Computed values

S4 V1 Zr1 (space group No. 187) by PBE+D3(BJ) => density of states within about 0.2 eV of the Fermi level 0.331 states/eV per atom, spin polarisation near the Fermi level -52.33 %, largest spin moment on one atom 0.723 μB
Co1 Si1 Ti1 (space group No. 189), biaxial ε∥ = -3%, (0001) plane by DFT-PBEsol => density of states within about 0.2 eV of the Fermi level 0.583 states/eV per atom, energy relative to the unstrained cell 25.73 meV/atom, mean in-plane stress, positive in tension -11.12 GPa
rock-salt TiN (space group Fm-3m), -3.6% uniaxial strain along [111] by DFT-PBE => density of states within about 0.2 eV of the Fermi level 0.414 states/eV per atom, mean Fermi velocity 7.049 10⁵ m/s, energy relative to the unstrained cell 16.40 meV/atom, uniaxial stress, positive in tension -14.79 GPa
Cr1 Si6 Zr2 (space group No. 21), lattice parameters set to Ti2CrSi6 values by DFT-PBE (remark: doubtful: the average over energy may be far from the value at the Fermi level itself, and can even change the other way) => density of states within about 0.2 eV of the Fermi level 0.323 states/eV per atom
Nb1 S3 Te1 W1 (space group No. 156), (0001) plane strained biaxially by +1.6%, remaining dimensions unchanged by DFT (LDA) => density of states within about 0.2 eV of the Fermi level 0.474 states/eV per atom
H2 Si1 Sn1 V2 (space group No. 25) by DFT-PBEsol => density of states within about 0.2 eV of the Fermi level 0.469 states/eV per atom
Sn1 Te4 W1 (space group No. 187) by PBE+rVV10L => density of states within about 0.2 eV of the Fermi level 0.379 states/eV per atom
Ti3VAl2C2 (space group P3m1), -1% biaxial strain in the (0001) plane by DFT-r2SCAN => density of states within about 0.2 eV of the Fermi level 0.381 states/eV per atom, energy relative to the unstrained cell 2.802 meV/atom, mean in-plane stress, positive in tension -3.502 GPa
Ga2Se2Te, sheet by DFT (LDA) => density of states within about 0.2 eV of the Fermi level 0.271 states/eV per atom
orthorhombic NiSi (space group No. 62), at 20 GPa by DFT-PBE => density of states within about 0.2 eV of the Fermi level 0.216 states/eV per atom
Br1 Mo1 N1 (space group No. 65), at 6 GPa by revPBE => density of states within about 0.2 eV of the Fermi level 0.743 states/eV per atom
TiMo2NiSi4 (space group Pm) by rev-vdW-DF2 => density of states within about 0.2 eV of the Fermi level 0.500 states/eV per atom
Mg4VN4 (space group P-43m), -2.4% biaxial strain in the (110) plane by LAK => density of states within about 0.2 eV of the Fermi level 0.250 states/eV per atom, spin polarisation near the Fermi level 100 %, largest spin moment on one atom 1.067 μB
VNiSi (space group F-43m), +1.5% biaxial strain in the (111) plane by DFT-PBE => density of states within about 0.2 eV of the Fermi level 1.309 states/eV per atom, mean Fermi velocity 1.399 10⁵ m/s, spin polarisation near the Fermi level 81.59 %, largest spin moment on one atom 0.791 μB
Mn1 P1 (space group No. 194) by LAK => density of states within about 0.2 eV of the Fermi level 0.479 states/eV per atom, mean Fermi velocity 4.527 10⁵ m/s, spin polarisation near the Fermi level -38.21 %, largest spin moment on one atom 2.971 μB; vs measured: Mn1 P1 (Pnma): ordered moment = 1.3 μB (for Mn)
C4 Si3 Zr1 (space group No. 25) by MS2 => density of states within about 0.2 eV of the Fermi level 0.128 states/eV per atom
CrB-type HfAl by DFT-PBEsol => density of states within about 0.2 eV of the Fermi level 0.552 states/eV per atom, mean Fermi velocity 4.907 10⁵ m/s
C2 Nb1 Ta1 (space group No. 187) by DFT (LDA) => density of states within about 0.2 eV of the Fermi level 0.789 states/eV per atom, mean Fermi velocity 3.482 10⁵ m/s, shear modulus (Hill average) 129.5 GPa, Young's modulus (Hill average) 341.1 GPa, elastic constant C11 524.0 GPa, elastic constant C12 193.5 GPa
BaAlSi (space group P-6m2), -1.5% biaxial strain in the (0001) plane by DFT-PBEsol => density of states within about 0.2 eV of the Fermi level 0.575 states/eV per atom, mean Fermi velocity 4.248 10⁵ m/s, energy relative to the unstrained cell 5.792 meV/atom, mean in-plane stress, positive in tension -2.298 GPa
L12 Pt3Cd by SCAN => density of states within about 0.2 eV of the Fermi level 0.918 states/eV per atom
Ge1 Si1 Ta1 Ti1 (space group No. 59), biaxial ε∥ = +2.4%, (100) plane by DFT-PBE => density of states within about 0.2 eV of the Fermi level 0.470 states/eV per atom, energy relative to the unstrained cell 10.63 meV/atom, mean in-plane stress, positive in tension 4.379 GPa
Nb1 Ru6 Ta1 (space group No. 123), biaxial ε∥ = -0.8%, (001) plane by DFT (LDA) => density of states within about 0.2 eV of the Fermi level 1.099 states/eV per atom, mean in-plane stress, positive in tension -3.299 GPa
CuRhAl (space group Pmmm) by DFT-r2SCAN => density of states within about 0.2 eV of the Fermi level 0.363 states/eV per atom, mean Fermi velocity 7.384 10⁵ m/s
B1 InN by DFT-PBEsol => density of states within about 0.2 eV of the Fermi level 0.021 states/eV per atom, shear modulus (Hill average) 104.9 GPa, Young's modulus (Hill average) 263.3 GPa, elastic constant C11 287.9 GPa, elastic constant C12 124.9 GPa, elastic constant C44 124.1 GPa